compound; symmetry; functional; formation enthalpy [eV atom⁻¹]; measured
Mg63Zn8GeN48; Cm; DFT-r2SCAN; -0.76; -
MnTa2F12; R-3; optB86b-vdW; -3.17; -
PbMg4Zn14Sn3Te2O32; C2; DFT-HSE06; -1.64; -
Ba3PbBi4O12; P1; PBE0; -1.59; -
Ac3AgS2; P4/nmm; r2SCAN+rVV10; -1.50; -
K2Ba2Ni3TeO12; P-3m1; r2SCAN+U; -1.60; -
Ca5Si3; P63/mcm; DFT-r2SCAN; -0.44; Ca5Si3 (I4/mcm): formation enthalpy = -442.4 kJ/mol, or -0.5731 eV/atom (powder, 298 K, Knudsen effusion mass spectrometry and microbalance)
ZrIrAl; Pnma; DFT-r2SCAN; -1.02; -
Ti3Au2N2; P-3m1; DFT-r2SCAN; -1.24; -
Y2Os3Si5; P4/mnc; DFT-r2SCAN; -0.78; -
KAg2SbS4; I-42m; DFT-r2SCAN; -0.49; -
Yb2Zr4Nb4C9; R-3m; DFT-r2SCAN; -0.75; -